{"compound": "RuMnLaP₂", "space_group": "No. 5", "method": "r²SCAN", "mean atomic volume [Å3/atom]": 16.9}
{"compound": "Au2Pb3", "space_group": "P63/mmc", "method": "PET-OMat-S (machine-learned potential)", "mean atomic volume [Å3/atom]": 27.9}
{"compound": "Ca2MgAsN", "space_group": "P4/mmm", "method": "PBEsol", "mean atomic volume [Å3/atom]": 18.8}
{"compound": "Fe5Pt4Ni", "space_group": "Pmmm", "method": "MACE-MPA-0 (machine-learned potential)", "mean atomic volume [Å3/atom]": 13.6}
{"compound": "Nb₂ZrSi₃Ge₃", "space_group": "No. 5", "method": "PBEsol", "mean atomic volume [Å3/atom]": 15.7}
{"compound": "CSe2", "space_group": "P42/mnm", "system": "at 1.5 GPa", "method": "LDA", "mean atomic volume [Å3/atom]": 23.7}
{"compound": "WSr₃Se₆", "space_group": "No. 12", "method": "PBEsol", "mean atomic volume [Å3/atom]": 28.1}
{"compound": "RuTa", "space_group": "No. 129", "method": "PET-OMat-S (machine-learned potential)", "mean atomic volume [Å3/atom]": 16.2, "experiment": "RuTa (P4/mmm): volume = 15.79 Å³/atom (diffraction)"}